Calculated properties

formula	symmetry	system	theory	remark	result	expt.
LiInO	P4/mmm, No. 123	+0.5% biaxial strain in the (001) plane	r2SCAN	-	density of states within about 0.2 eV of the Fermi level 0.128 states/eV per atom; energy relative to the unstrained cell 0.352 meV/atom; mean in-plane stress, positive in tension 0.811 GPa	-
PdPtCo₂	Cmmm, No. 65	-	r2SCAN	-	density of states within about 0.2 eV of the Fermi level 0.826 states/eV per atom; mean Fermi velocity 3.794 10⁵ m/s; spin polarisation near the Fermi level -63.04 %; largest spin moment on one atom 2.161 μB	-
CuZn4As3	P-6m2	-	AM05	-	density of states within about 0.2 eV of the Fermi level 0.257 states/eV per atom	-
V₃Sb₂	R-3m, No. 166	-	LDA	-	density of states within about 0.2 eV of the Fermi level 0.870 states/eV per atom	-
ordered Hf₀.₅Ti₀.₅C	R-3m, No. 166	-0.75% biaxial strain in the (0001) plane	LAK	-	density of states within about 0.2 eV of the Fermi level 0.115 states/eV per atom	-
SnGe3	P-4m2	+2% biaxial strain in the (110) plane	PBEsol+SOC	-	density of states within about 0.2 eV of the Fermi level 0.072 states/eV per atom; energy relative to the unstrained cell 6.177 meV/atom; mean in-plane stress, positive in tension 1.839 GPa	-
Al₃AuLa₂Si₃	Amm2, No. 38	at 1 GPa	vdW-DF-C09	-	density of states within about 0.2 eV of the Fermi level 0.517 states/eV per atom	-
ordered W₀.₅Mo₀.₅N	Pmma, No. 51	+3% uniaxial strain along [010]	LDA	-	density of states within about 0.2 eV of the Fermi level 0.421 states/eV per atom	-
ThSbS	P4/nmm, No. 129	-	r2SCAN	-	density of states within about 0.2 eV of the Fermi level 0.396 states/eV per atom	-
NaCl-type HfC	-	-	optB88-vdW	-	density of states within about 0.2 eV of the Fermi level 0.135 states/eV per atom; shear modulus (Hill average) 188.3 GPa; Young's modulus (Hill average) 448.4 GPa; elastic constant C11 513.8 GPa; elastic constant C12 105.0 GPa; elastic constant C44 178.3 GPa	shear modulus = 195 GPa (room-temperature experiment of Brown et al. 1966), Young's modulus = 424.4 GPa (NaCl type, 298 K, sample density 11.94 g/cm3, not fully dense), C11 = 500 GPa (B1 NaCl, 298 K), C12 = 114 GPa (B1 NaCl, 298 K), C44 = 180 GPa
T′-phase CuLa₂O₄	-	+0.5% uniaxial strain along [100]	PBEsol	doubtful	density of states within about 0.2 eV of the Fermi level 0.134 states/eV per atom	-
SnSb	P6/mmm, No. 191	-	PBEsol+D3(BJ)+SOC	-	density of states within about 0.2 eV of the Fermi level 0.527 states/eV per atom; mean Fermi velocity 12.94 10⁵ m/s	-